Calculated properties

[HSE06] VSn2S3Se3 in P3m1, under an applied pressure of 1 GPa: theoretical bandgap = 0.00 eV
[r2SCAN+SOC] CuLuSi in P63/mmc: theoretical bandgap = 0.00 eV
[PBEsol] CoRh2Ru2 in Immm: formation energy per atom = 0.07 eV per atom
[HSE06] Zn2Ga2Mg in I4/mmm: density of states within about 0.2 eV of the Fermi energy = 0.243 states/eV per atom
[r2SCAN+D3(BJ)] chalcopyrite BeSiAs2 in I-42d (remark: doubtful: it includes the strain energy of another functional's geometry): formation energy per atom = -0.29 eV per atom
[PBEsol] BaZrN2 in I-42d: bulk elastic modulus = 86 GPa
[HISS] AlGaInYN4 in Pm: conduction-band effective mass = 0.26 m_e
[r2SCAN+D3(BJ)-ATM] 8H-silicon carbide in P63mc, -3% [1-100] uniaxial strain (remark: without LO-TO splitting): highest Γ-point phonon frequency = 986 cm-1 [measured: unstrained SiC (3-layer polytype, F-43m): highest zone-centre phonon 795 cm⁻¹ (Raman)]